Simulation summary

ZrSi₃O₈ (Fmm2); GGA-PBEsol; me*: 0.74 m_0
1T-tantalum disulfide; PBE+D3(BJ); elastic stiffness constant C13: 12.73 GPa; elastic stiffness constant C33: 62.92 GPa; elastic stiffness constant C44: 22.01 GPa
SnHfO4 (F-43m); GGA-PBEsol; mean atomic volume: 29.3 Å³/atom
ordered W₀.₃₇₅Mo₀.₆₂₅N (P3m1), pressurized to 2 GPa; GGA-PBEsol; mean density of states in a window of roughly ±0.4 eV centred on EF: 0.371 states/eV per atom
OsGe (P2₁3), under biaxial strain of +1.6% in the (111) plane, other dimensions fixed; GGA-PBEsol; mean nearest-neighbour distance: 2.448 Å; shortest Os–neighbor distance in the first coordination shell: 2.433 Å; maximum distance from Os to its first-shell neighbors: 2.500 Å
TiBr4 (C2/c), +1.2% biaxial strain in the (001) plane; PBE+D3(BJ); computed band gap Eg: 1.68 eV
lithium indium selenide (P4̄m2); r²SCAN; computed band gap Eg: 1.71 eV; vs measured: LiInSe2 (Pna21): band gap 2.83 eV (298 K)
ordered GeS₀.₅Se₀.₅ (R3̄m), pressurized to 2 GPa; GW (G₀W₀@PBE) (remark: doubtful: the gap is so narrow that the bands may be crossed or inverted); computed lowest direct bandgap: 0.078 eV; vs measured: GeS0.5Se0.5 (alloy, Pnma) at ambient pressure: smallest direct gap 1.38 eV (polarised absorption and photoreflectance)
rutile-type zirconium dioxide; PET-OMat-S (machine-learned potential); mean atomic volume: 13.1 Å³/atom; vs measured: ZrO2 (P21/c): volume 11.74 Å³/atom (diffraction)
TaW₂CN₂ (P3m1); DFT-LDA; mean density of states in a window of roughly ±0.2 eV centred on EF: 0.335 states/eV per atom
low quartz (silica), ε_[11̄00] = +3%, uniaxial; rigid-ion Morse (force field); mean atomic volume: 12.9 Å³/atom; vs measured: unstrained SiO2 (P3121): volume 12.58 Å³/atom (diffraction)
Ge₂Sc₂S₅ (P3̄m1); DFT-LDA; mean atomic volume: 19.4 Å³/atom